With r2SCAN+SOC, we obtain for BaLaAgS3 [Cmcm] (-1.5% uniaxial strain along [001]) a mean atomic volume of 26.2 Å³/atom.

With rev-vdW-DF2, we obtain for 1T-hafnium diselenide a mean atomic volume of 25.1 Å³/atom.

Calculations on MgCuZnCdSe4 [I-4] with HSE06 hybrid DFT yield a mean atomic volume of 24.7 Å³/atom.

Calculations on lead selenide (PbSe) [F-43m] with HSE06 hybrid DFT yield a mean atomic volume of 40.3 Å³/atom. As measured, PbSe (Fm-3m) has a volume of 28.45 Å³/atom (120 K, diffraction).

With rSCAN, we obtain for GaBP2 [P-4m2] (+2.4% biaxial strain in the (110) plane) a mean atomic volume of 16.1 Å³/atom.

With HSE12s+SOC, we obtain for BaIr2Ni [R-3m] a mean atomic volume of 22.9 Å³/atom.

Calculations on Ti2ZnGa5 [Cmmm] with HSE06 hybrid DFT yield a mean atomic volume of 15.5 Å³/atom.

With SevenNet-l3i5 (machine-learned potential), we obtain for Be4ZnSe5 [I-4m2] a mean atomic volume of 18.6 Å³/atom.

With MS-B86bl, we obtain for cadmium bromide (CdBr2) [Fm-3m] a mean atomic volume of 29.0 Å³/atom.

Calculations on TiCu4Al [Cmmm] with r2SCAN meta-GGA yield a mean atomic volume of 12.7 Å³/atom.

Calculations on Mg4ZnCdSe6 [C2/m] with vdW-DF2 yield a mean atomic volume of 23.7 Å³/atom.

With SevenNet-l3i5 (machine-learned potential), we obtain for GaAlN2 [R-3m] (at 8 GPa) a mean atomic volume of 8.8 Å³/atom.

With mBEEF, we obtain for Ba2ZrPbO6 [I4/m] a mean atomic volume of 15.3 Å³/atom.

Calculations on SiSSe [Ima2] (+2% biaxial strain in the (010) plane) with HSE06+D3 yield a mean atomic volume of 29.0 Å³/atom.

With r2SCAN+rVV10, we obtain for TiAlN2 [I4_1/amd] a mean atomic volume of 8.9 Å³/atom.

Calculations on NbPt [Pmma] (-1.6% uniaxial strain along [001]) with SevenNet-0 (machine-learned potential) yield a mean atomic volume of 16.6 Å³/atom.